First-principles data

crystal, space group, case, measured, theory, remark, result
Al2AsP, P3m1, "Cd substituting for Al (site 5 of 6), 1 in 18", -, LDA, -, a-axis lattice constant 3.919 Å; c 19.37 Å; average distance from the impurity site to the 4 nearest atoms 2.555 Å; ΔV_atom/V_atom 0.818 %
rock-salt LiCl, Fm-3m, -, volume 17.00 Å³/atom (diffraction), PET-OMat-S (machine-learned potential), -, volume per atom 17.0 Å3/atom
monoclinic indium monotelluride (InTe), No. 12, "(110) face, 16.6 Å slab", -, HSE06, -, ionization potential 5.44 eV
triclinic ordered Si0.5Ge0.5, No. 1, "neutral vacant Si site (VSi) (site 4 of 4), supercell size: 32 atoms", -, PBEsol, -, net spin magnetization integrated over the cell 0.097 Bohr magnetons; maximum local spin moment 0.005 Bohr magnetons
BiSb3Se4Te2, Pm, "sheet, 2 layers", -, HSE06@PBE, -, theoretical electronic band gap 1.02 eV
CaZn4Cu, Cmmm, -, -, MACE-MPA-0 (machine-learned potential), -, volume per atom 17.3 Å3/atom
cubic Au-Li-Ga compound AuLiGa, No. 216, -, -, PBEsol, -, average DOS within approximately ±0.4 eV of the Fermi level 0.420 states/eV per atom
tetragonal sodium silver copper iodide Na2AgCuI4, No. 111, -, -, r2SCAN, -, largest normal-mode wavenumber at the simulation cell's Brillouin-zone center 172.3 cm⁻¹
monoclinic Cr5Te8, C2/m, -, -, PBE, -, average DOS within approximately ±0.4 eV of the Fermi level 0.391 states/eV per atom; spin polarization near the Fermi level 61.64 %; maximum local spin moment 3.046 Bohr magnetons
cubic In-Ru compound InRu, No. 221, "Hf at the In position (HfIn), 1 in every 16 substituted", -, PBEsol, doubtful, average DOS within approximately ±0.4 eV of the Fermi level 0.870 states/eV per atom
4H-tin disulfide, No. 186, "sheet, 4 ML", "SnS2 (P-3m1): ionisation energy 6.44 eV (single crystal, 300 K, slight surface contamination, possible band bending, XPS)", r2SCAN+D3(BJ), -, ionization potential 6.92 eV
zinc-blende cadmium sulfide, No. 216, -, "CdS (P63mc): longitudinal speed of sound 4.5 km/s (single crystal, 300 K, piezoelectrically active mode), transverse speed of sound 1.8 km/s (300 K); CdS (wurtzite, P63mc): Debye temperature 219 K (0 K)", r2SCAN, -, "speed of sound (longitudinal, polycrystalline) 4.228 km s⁻¹; vt (polycrystal) 1.918 km s⁻¹; ΘD (elastic) 218.7 K"
rhombohedral ZnMgSiGeO6, No. 146, "neutral vacant Ge site (VGe), supercell size: 40 atoms", -, PBE, -, net spin magnetization integrated over the cell 4 Bohr magnetons; maximum local spin moment 0.444 Bohr magnetons
PbSnSSe, R3m, "(11-20) surface, 8.4 Å film", -, PBE, doubtful: it includes the strain energy of another functional's geometry, surface energy 0.17 J/m²
NbMoSe2Te2, P-6m2, "In substituting for Mo, 1 in 4", -, rev-vdW-DF2, -, energy of substitution 2.37 eV
rhombohedral La2GeBr2, No. 166, "sheet, number of layers: 1", -, r2SCAN+D3(BJ), -, mean NN distance 3.077 Å; distance between the outermost atomic planes 6.967 Å; a-axis lattice constant 4.402 Å